[r²SCAN+rVV10] Li₇Ca₆ (R3̄m): energy of formation = 0.00 eV per atom
[r2SCAN] Ca₃CrN₃ (Cmcm): energy of formation = -1.09 eV per atom
[r2SCAN] LiCaYF₆ (P6̄): energy of formation = -4.09 eV per atom
[r2SCAN] Na₂Ag₂O₃ (C2/m): energy of formation = -0.78 eV per atom
[r2SCAN] ZrVSe4 (P2/m): energy of formation = -1.15 eV per atom
[r²SCAN+U] Cs2LiVF6 (P-3m1): energy of formation = -3.19 eV per atom
[r²SCAN+rVV10] Cu2ZnSnSe4 (I-42m): energy of formation = -0.46 eV per atom [measured: Cu2ZnSnSe4 (I-4): formation enthalpy -392 kJ/mol (calorimetry of direct synthesis from the elements)]
[r²SCAN+U] MgVBrCl₃ (P2/m): energy of formation = -1.71 eV per atom